A15 V3Si (Pm-3n) | PBEsol | volume 12.7 Å³/atom; vs experimental value: volume = 13.15 Å³/atom (diffraction)
anatase-type ZrO2 (I41/amd) | GW (G0W0 from PBEsol) | theoretical band gap 5.66 eV; vs experimental value: ZrO2 (phase not stated): band gap = 5.8 eV
CuAl2S4, 2D slab | PBE+D3(BJ) (remark: doubtful) | work function 6.59 eV
MoS2, 2D slab, 2L, θ = 0°, S-over-hollow registry | MS2 (remark: doubtful) | ionization energy 5.53 eV
trigonal YScO3 (P-3m1), periodic 2/2 multilayer | r²SCAN | mean electron mass 1.03 m_e
cubic perovskite CsHgF3 (Pm-3m) | SevenNet-l3i5 (machine-learned potential) | energy of formation -2.04 eV/atom
monoclinic Na6ZnAlSn (C2/m), periodic 2/2 multilayer | SevenNet-l3i5 (machine-learned potential) | energy of formation -0.05 eV/atom
matlockite-type BaFBr (P4/nmm) | LDA | mean electron mass 0.51 m_e
tetragonal TaMo (P4/mmm), periodic 3/3 multilayer | PBEsol | volume 16.4 Å³/atom
CrSe2, 2D slab, 180°-twisted bilayer, Se-on-Cr stacking | LDA | work function 5.76 eV
ZrS2, sheet, two layers, parallel, S over Zr | HSEsol | theoretical smallest direct gap 2.500 eV
hexagonal WMoSe4 (P-6m2) | PBE | hole mass (harmonic mean over directions) 0.867 m_e